* NiS2 (Pnnm, orthorhombic): RPA@r²SCAN ΔH_f -0.38 eV atom⁻¹; vs observed: NiS2 (Pa-3): formation enthalpy -131.4 kJ/mol (298 K)
* Mn4Zn3GaGe4 (Amm2, orthorhombic): PET-OMat-S (machine-learned potential) volume per atom 15.0 Å^3/atom
* Na3Sr3AsSb2 (P-62m): r²SCAN calculated bandgap energy 1.57 eV
* IrRhPt10 (C2/m, monoclinic): HSE calculated bandgap energy 0.00 eV
* Ti3Os (Immm, orthorhombic): GGA-PBEsol ΔH_f -0.41 eV atom⁻¹
* La2CoRhSi6 (Amm2, orthorhombic): r²SCAN+rVV10 volume per atom 17.2 Å^3/atom
* Ca6ZrSe8 (Fm-3m, cubic): GGA-PBEsol wavenumber of the lowest-lying optical phonon at the Brillouin zone centre (negative if imaginary) 73.20 cm-1, ε_∞ (isotropic average) 6.223, static refractive index n(0) averaged over directions 2.495, birefringence Δn (n_e − n_o) 0.000
* SrCa4O5 (C2/m): vdW-DF3-opt2 harmonic average of the effective mass of holes over crystal directions 0.846 m₀
* Fe4HfSi3 (P4/mmm, tetragonal), -1% biaxial strain parallel to (001): SCAN E_strained − E_unstrained 7.203 meV atom⁻¹, average in-plane stress (tensile positive) -4.985 GPa
* YNbSn (P4/nmm): PBEsol+DMFT largest long-lived d-shell local moment in the paramagnetic state 0.125 μ_B, maximum instantaneous local moment of a d shell 1.751 μ_B, mass enhancement factor 1.052
* Pd3RuSi8 (Pm-3m, cubic): GGA-PBEsol (remark: doubtful) average DOS within approximately ±0.4 eV of the Fermi level 0.234 states/eV per atom
* zircon-type YVO4, -4.5% biaxial strain parallel to (001): WC calculated direct band gap 2.866 eV; vs observed: unstrained YVO4 (zircon, I41/amd): band gap 3.8 eV (single crystal, optical absorption and reflectance)
* Ga2NAs (P3m1, trigonal), -0.5% biaxial strain parallel to (0001): PET-MAD-S 1.6 (machine-learned potential) volume per atom 16.6 Å^3/atom
* Zr3CN (R-3, rhombohedral): SevenNet-l3i5 (machine-learned potential) bulk modulus 182 GPa
* V2Mo3 (Fmmm, orthorhombic): MACE-MPA-0 (machine-learned potential) Γ-point frequency of the computational cell's topmost phonon branch 296.2 cm-1
* LaAuSe2 (C2/m, monoclinic), -2% biaxial strain parallel to (001): M05-2X calculated bandgap energy 4.18 eV
* ramsdellite TiO2 (Pnma), at 20 GPa: GGA-PBEsol volume per atom 8.6 Å^3/atom; vs observed: TiO2 (Pnma) at ambient pressure: volume 11.43 Å³/atom (diffraction)
* PtRh3 (Pm-3m): LDA average DOS within approximately ±0.2 eV of the Fermi level 1.576 states/eV per atom, average Fermi velocity 4.108 10⁵ m/s
* Mg4PtPdGe2 (P-6m2, hexagonal): GGA-PBEsol bulk modulus 90 GPa
* HfSi2GeO8 (Cmm2, orthorhombic): r²SCAN volume per atom 9.3 Å^3/atom
* Fr2CuAgTiS4 (C222, orthorhombic): PET-MAD-S 1.6+D3(BJ) (machine-learned potential) (remark: without LO-TO splitting) highest-frequency Γ mode without LO–TO splitting 397 cm-1
* MgZnSn2O6 (R3, rhombohedral): LDA calculated direct band gap 2.208 eV
* Si3Ge (Fm-3m, cubic), in the Ga3Ge lattice: WC (remark: doubtful: the k-mesh, or the interpolation on it, may be too coarse) average DOS within approximately ±0.2 eV of the Fermi level 0.474 states/eV per atom, average Fermi velocity 13.30 10⁵ m/s
* In5GaAs2Bi4 (C2, monoclinic): PET-OMat-S (machine-learned potential) volume per atom 35.3 Å^3/atom